First-principles data

At the PBEsol level, Zr5S4 (I4/m) (+0.75% isotropic strain within the (001) plane) shows a density of states within about 0.2 eV of the Fermi energy of 0.735 states/eV per atom, an E(ε) − E(0) of 1.141 meV atom⁻¹ and a direction-averaged in-plane stress σ_ip (positive for tension) of 1.170 GPa.

According to mBEEF, Hf3GeO (Cmcm) (uniaxial strain ∥ [100]: -1.2%) (remark: doubtful: the k-mesh, or the interpolation on it, may be too coarse) has a density of states within about 0.2 eV of the Fermi energy of 0.282 states/eV per atom.

At the vdW-DF3-opt1 level, Ca6Al2O (Fm-3m) (lattice parameters set to Ca6In2O values) shows a density of states within about 0.2 eV of the Fermi energy of 1.095 states/eV per atom.

At the WC level, TiAu3 (Pmmn) shows a density of states within about 0.2 eV of the Fermi energy of 0.663 states/eV per atom.

According to PBEsol, UAgSi (P63/mmc) has a density of states within about 0.2 eV of the Fermi energy of 1.336 states/eV per atom, a spin polarisation near the Fermi level of 27.23 %, a VRH shear modulus G of 51.05 GPa, a modulus of elasticity (Hill average) of 133.9 GPa, a stiffness matrix element C11 of 182.7 GPa and a stiffness matrix element C12 of 119.0 GPa.

According to PBEsol, Ta2Cu3 (P4/nmm) has a density of states within about 0.2 eV of the Fermi energy of 0.743 states/eV per atom.

According to LDA, D022 VAl3 (I4/mmm) (+2% isotropic strain within the (110) plane) has a density of states within about 0.2 eV of the Fermi energy of 0.261 states/eV per atom, a mean carrier speed at the Fermi energy of 1.999 10⁵ m/s, an E(ε) − E(0) of 11.39 meV atom⁻¹ and a direction-averaged in-plane stress σ_ip (positive for tension) of 6.283 GPa.

According to LDA, NbRhCo4 (F-43m) (up-up-down-down magnetic structure) has a density of states within about 0.2 eV of the Fermi energy of 2.221 states/eV per atom, a largest atomic spin magnetic moment of 0.004 μB and a relative energy vs. the run started with all spins parallel of 69.11 meV per Co atom.

According to r²SCAN, Y3RuSn3Ge2 (P-62m) (uniaxial strain ∥ [1-100]: +0.75%) has a density of states within about 0.2 eV of the Fermi energy of 0.493 states/eV per atom, an E(ε) − E(0) of -0.764 meV atom⁻¹ and a uniaxial stress (+ tensile, − compressive) of -0.924 GPa.

At the SCAN level, BaYCu2Sn2 (P-3m1) shows a density of states within about 0.2 eV of the Fermi energy of 0.424 states/eV per atom.

According to PBEsol, ScRhIn5 (P4/mmm) (uniaxial strain ∥ [100]: -0.5%) has a density of states within about 0.2 eV of the Fermi energy of 0.323 states/eV per atom, an E(ε) − E(0) of 0.205 meV atom⁻¹ and a uniaxial stress (+ tensile, − compressive) of -0.582 GPa.

At the BEEF-vdW level, Fe5Al3 (Cmmm) (uniaxial strain ∥ [001]: +0.75%) shows a density of states within about 0.2 eV of the Fermi energy of 1.154 states/eV per atom, a spin polarisation near the Fermi level of -62.35 % and a largest atomic spin magnetic moment of 2.495 μB.

At the HSE06 level, WGe2 (I4/mmm) ((110) biaxial strain, ε_∥ = +2.4%, ε_⊥ = 0) shows a density of states within about 0.2 eV of the Fermi energy of 0.145 states/eV per atom, an E(ε) − E(0) of 26.23 meV atom⁻¹ and a direction-averaged in-plane stress σ_ip (positive for tension) of 10.94 GPa.

At the PBEsol level, KReF6 (Fm-3m) (ε = +3% along [110], all other strain components zero) (remark: doubtful: the average over energy may be far from the value at the Fermi level itself, and can even change the other way) shows a density of states within about 0.2 eV of the Fermi energy of 1.023 states/eV per atom.

At the r²SCAN level, Ti8Ge (I4/mmm) (on the lattice of Ti8Sn) shows a density of states within about 0.2 eV of the Fermi energy of 1.198 states/eV per atom.

According to SCAN, CoPt (R-3m) (under an applied pressure of 9 GPa) has a density of states within about 0.2 eV of the Fermi energy of 0.806 states/eV per atom, a mean carrier speed at the Fermi energy of 4.669 10⁵ m/s, a spin polarisation near the Fermi level of -60.92 % and a largest atomic spin magnetic moment of 2.008 μB. Experiment gives CoPt (CuAuI type, P4/mmm) at ambient pressure an ordered moment of 1.6 μB (for Co, ordered).

At the PBEsol level, Co4Pd3Mn2 (C2/m) shows a density of states within about 0.2 eV of the Fermi energy of 1.064 states/eV per atom, a spin polarisation near the Fermi level of -45.03 % and a largest atomic spin magnetic moment of 3.328 μB.

According to BEEF-vdW, InAl3N2Sb2 (Cmm2) has a density of states within about 0.2 eV of the Fermi energy of 0.268 states/eV per atom.

At the HSE06 level, Zr4RhPdP2 (Pm) shows a density of states within about 0.2 eV of the Fermi energy of 0.464 states/eV per atom.

According to r²SCAN, RuNi4Al5 (P4/mmm) (+0.75% uniaxial strain along [001]) has a density of states within about 0.2 eV of the Fermi energy of 0.441 states/eV per atom, an E(ε) − E(0) of 0.244 meV atom⁻¹ and a uniaxial stress (+ tensile, − compressive) of 1.126 GPa.

According to vdW-DF3-opt1, Y2Ni4In3 (P-3m1) has a density of states within about 0.2 eV of the Fermi energy of 0.648 states/eV per atom.

At the BLYP level, Zr4B3C (Pm-3m) shows a density of states within about 0.2 eV of the Fermi energy of 0.505 states/eV per atom.

At the WC level, CaF2-type PtAl2 shows a density of states within about 0.2 eV of the Fermi energy of 0.391 states/eV per atom and a mean carrier speed at the Fermi energy of 10.04 10⁵ m/s.

According to r2SCAN+rVV10, AsSb (P63/mmc) has a density of states within about 0.2 eV of the Fermi energy of 0.438 states/eV per atom, a mean carrier speed at the Fermi energy of 9.709 10⁵ m/s and a relative energy vs. the C2/m polymorph of 150.8 meV atom⁻¹.

At the SCAN level, TaPd7 (C2/m) shows a density of states within about 0.2 eV of the Fermi energy of 0.603 states/eV per atom.

According to vdW-DF-C09, Nb (under +3.6% shear between [110] and [001]) has a density of states within about 0.2 eV of the Fermi energy of 1.529 states/eV per atom and a mean carrier speed at the Fermi energy of 5.580 10⁵ m/s.

At the r2SCAN+rVV10 level, SO2 (P42/mnm) shows a density of states within about 0.2 eV of the Fermi energy of 0.102 states/eV per atom and a relative energy vs. the Aea2 polymorph of 1155 meV atom⁻¹.

At the SCAN level, Ti3Cu4 (I4/mmm) shows a density of states within about 0.2 eV of the Fermi energy of 0.383 states/eV per atom, a spin polarisation near the Fermi level of -7.45 % and a largest atomic spin magnetic moment of 0.394 μB. In the lab, it shows an ordered moment of 0.17 μB (single crystal, for Ti, 5 K, single-crystal neutron diffraction).

According to LDA, Cu2Se3 (Cmcm) (+0.8% isotropic strain within the (010) plane) has a density of states within about 0.2 eV of the Fermi energy of 0.497 states/eV per atom.

According to PBEsol, V5CrFe4 (P4/mmm) has a density of states within about 0.2 eV of the Fermi energy of 1.123 states/eV per atom, a spin polarisation near the Fermi level of 53.65 %, a largest atomic spin magnetic moment of 0.911 μB, a magnetocrystalline anisotropy energy (positive for an easy axis) of -0.001 meV atom⁻¹, an E_MCA/V (easy axis positive) of -0.007 MJ/m³ and an orbital part of the moment on the most strongly magnetic element of 0.011 μB.

At the r2SCAN+D3(BJ) level, Nb2CSe2 (R-3m) (started as R-3m) shows a density of states within about 0.2 eV of the Fermi energy of 0.217 states/eV per atom and a relative energy vs. the P-3m1 polymorph of 2.63 meV atom⁻¹.

At the r²SCAN level, Ba2IrCuCd4 (Amm2) shows a density of states within about 0.2 eV of the Fermi energy of 0.477 states/eV per atom.